First-principles data

crystal; space group; system; experiment; theory; remark; result
LiBa₂ReN₄; P2₁/m, no. 11; W-on-Re substitution (W_Re), 12.5% W substitution; -; HSE06; -; "computed widest gap near the Fermi level 1.560 eV; computed gap between filled and empty levels 1.306 eV; net spin moment of the cell 1 μB; largest spin moment on one atom 0.551 μB"
ZnTe; P6422; -; ZnTe (F-43m): band gap 2.26 eV (bulk); HSE06; -; "computed widest gap near the Fermi level 1.466 eV; computed gap between filled and empty levels 1.466 eV"
Cu₂MnSiSe₄; Pmn2₁, no. 31; Bi-on-Si substitution (Bi_Si), substituted fraction x = 1/4; -; HSE06; -; "computed widest gap near the Fermi level 1.166 eV; computed gap between filled and empty levels 0.396 eV; net spin moment of the cell 19 μB; largest spin moment on one atom 4.501 μB"
Fr₂NaTlF₆; Fm-3m, no. 225; -; -; HSE06; -; "computed widest gap near the Fermi level 5.506 eV; computed gap between filled and empty levels 5.506 eV"
strontium orthostannate; Cmce, no. 64; Bi-on-Sr substitution (Bi_Sr), substituted fraction x = 1/8; undoped Sr2SnO4 (Cmce): optical gap 4.6 eV (roughly, at an unstated temperature, by optical absorption); HSE06; -; "computed widest gap near the Fermi level 3.812 eV; computed gap between filled and empty levels 0.000 eV"
Ga5Al3Se4S4; P3m1; neutral Al-on-Ga antisite (site 2 of 5), 48-atom cell; -; PBE0; -; "computed widest gap near the Fermi level 2.274 eV; computed gap between filled and empty levels 2.274 eV"
magnesium orthosilicate; Cmc2₁, no. 36; -; Mg2SiO4 (forsterite, Pnma): band gap 8.8 eV; DD-RSH-CAM; -; "computed widest gap near the Fermi level 9.000 eV; computed gap between filled and empty levels 9.000 eV"
Cd7Se2Te5; R3m; Au substituting for Cd (site 4 of 7), 1 in 21; Cd7Se2Te5 (alloy, F-43m): band gap 1.39 eV (film, 295 K, band-edge); HSE06; -; "computed widest gap near the Fermi level 1.041 eV; computed gap between filled and empty levels 0.000 eV"
Rb₂TeBr₄I₂; I4/m, no. 87; neutral vacant I site (Vac_I), supercell of 36 atoms; -; HISS; -; "computed widest gap near the Fermi level 1.672 eV; computed gap between filled and empty levels 1.672 eV; net spin moment of the cell 1 μB; largest spin moment on one atom 0.361 μB"
cubic BaZrO3; Pm-3m; Na substituting for Zr, 1 in 8; undoped BaZrO3 (Pm-3m): band gap 5.1 eV (powder, UV-vis diffuse reflectance); TM; doubtful: the moment doesn't fit the electron count, so bands are partly filled on this k-mesh; "computed widest gap near the Fermi level 3.161 eV; computed gap between filled and empty levels 0.000 eV"
wurtzite magnesium selenide; P6₃mc, no. 186; -; MgSe (zincblende, F-43m): band gap 4.0 eV; TPSS; -; "computed widest gap near the Fermi level 2.950 eV; computed gap between filled and empty levels 2.950 eV"
copper molybdate-III; -; Cl-on-O substitution (Cl_O) (next to 1 Cu and 2 Mo), 12.5% Cl substitution; -; PBEsol+U; not the ground state; "computed widest gap near the Fermi level 1.059 eV; computed gap between filled and empty levels 0.157 eV"
ordered AlP₀.₇₅As₀.₂₅; Pmm2, no. 25; neutral As-on-P antisite defect (As_P) (site 1 of 2), supercell of 32 atoms; -; r2SCAN+D4; -; "computed widest gap near the Fermi level 1.690 eV; computed gap between filled and empty levels 1.690 eV"
RbBeF₃; P2₁2₁2₁, no. 19; neutral vacant F site (Vac_F) (site 3 of 3), supercell of 40 atoms; -; HSE06; -; "computed widest gap near the Fermi level 6.427 eV; computed gap between filled and empty levels 1.526 eV; net spin moment of the cell 1 μB; largest spin moment on one atom 0.057 μB"
ordered Cs₂S₀.₅Se₀.₅; R-3m, no. 166; O-on-S substitution (O_S), substituted fraction x = 1/4; -; HISS; -; "computed widest gap near the Fermi level 2.895 eV; computed gap between filled and empty levels 2.895 eV"
ordered In₀.₁₂₅Ga₀.₈₇₅P₀.₇₅Sb₀.₂₅; Pm, no. 6; Ge-on-Sb substitution (Ge_Sb) (next to 3 Ga and 1 In), substituted fraction x = 1/4; -; r2SCAN+rVV10; -; "computed widest gap near the Fermi level 0.378 eV; computed gap between filled and empty levels 0.000 eV"
Sr₂CaSbBr₃; P4/mmm, no. 123; neutral Ca-on-Sr antisite defect (Ca_Sr), supercell of 28 atoms; -; TASK; -; "computed widest gap near the Fermi level 2.680 eV; computed gap between filled and empty levels 2.680 eV"
rubidium iodate; Pmn2₁, no. 31; -; RbIO3 (R3m): optical gap 4.0 eV (at an unstated temperature); PBEsol+D3; -; "computed widest gap near the Fermi level 2.791 eV; computed gap between filled and empty levels 2.791 eV"
Ti₂N₂O; P1, no. 1; neutral vacant O site (Vac_O) (site 1 of 3), supercell of 30 atoms; -; HSE06; -; "computed widest gap near the Fermi level 1.406 eV; computed gap between filled and empty levels 0.525 eV"
Cd2SnSiO6; R3; -; -; PBEsol; -; "computed widest gap near the Fermi level 1.637 eV; computed gap between filled and empty levels 1.637 eV"
Rb₂HfClBr₅; I4mm, no. 107; -; -; HSE06; -; "computed widest gap near the Fermi level 4.429 eV; computed gap between filled and empty levels 4.429 eV"
W₂CrTeO₁₂; P1, no. 1; neutral vacant O site (Vac_O) (site 10 of 12), supercell of 32 atoms; -; DD-r2SCANH; -; "computed widest gap near the Fermi level 2.908 eV; computed gap between filled and empty levels 2.908 eV"
Al4CO4; Cmc21; Te substituting for Al (site 3 of 3), 1 in 24; -; HSE06; -; "computed widest gap near the Fermi level 1.784 eV; computed gap between filled and empty levels 1.784 eV; net spin moment of the cell 1 μB; largest spin moment on one atom 0.179 μB"
Na₂CaZn₂O₄; C2/m, no. 12; Au-on-Zn substitution (Au_Zn), substituted fraction x = 1/6; -; HISS; -; "computed widest gap near the Fermi level 2.078 eV; computed gap between filled and empty levels 1.842 eV; net spin moment of the cell 1 μB; largest spin moment on one atom 0.315 μB"
RbH₂SeI; Pmma, no. 51; -; -; HSE06; doubtful: it relaxed to a cell whose proportions differ from the given one's by over 8%; "computed widest gap near the Fermi level 4.527 eV; computed gap between filled and empty levels 4.527 eV"
SrTi₂O₅; C2, no. 5; neutral vacant Ti site (Vac_Ti) (site 3 of 3), supercell of 48 atoms; -; HSE06; -; "computed widest gap near the Fermi level 2.240 eV; computed gap between filled and empty levels 2.240 eV; largest spin moment on one atom 0.894 μB"
La₃AgSnS₇; P6₃, no. 173; -; -; Hartree-Fock; -; "computed widest gap near the Fermi level 9.029 eV; computed gap between filled and empty levels 9.029 eV"
TlAlI₄; P2₁/c, no. 14; neutral vacant I site (Vac_I) (site 2 of 4), supercell of 24 atoms; -; DD-r2SCANH; -; "computed widest gap near the Fermi level 2.907 eV; computed gap between filled and empty levels 2.907 eV; net spin moment of the cell 1 μB; largest spin moment on one atom 0.324 μB"
aluminum monoxycarbide; I-42d, no. 122; F-on-O substitution (F_O), substituted fraction x = 1/8; -; HSE06; -; "computed widest gap near the Fermi level 2.431 eV; computed gap between filled and empty levels 0.000 eV"
CuRhSiS4; Imma; Pb substituting for Rh, 1 in 4; -; HSE06; -; "computed widest gap near the Fermi level 0.639 eV; computed gap between filled and empty levels 0.000 eV"
post-perovskite magnesium metasilicate; -; -; MgSiO3 (enstatite, Pbca): band gap 8.8 eV (300 K, normal-incidence specular reflectance); HSE06; -; "computed widest gap near the Fermi level 7.101 eV; computed gap between filled and empty levels 7.101 eV"
ordered Mg₀.₂₅Zn₀.₇₅S; P-43m, no. 215; Au-on-Zn substitution (Au_Zn), substituted fraction x = 1/12; Mg0.25Zn0.75S (alloy, P63mc): band gap 3.95 eV (film, 300 K, optical transmission); HSE06; -; "computed widest gap near the Fermi level 2.795 eV; computed gap between filled and empty levels 0.000 eV"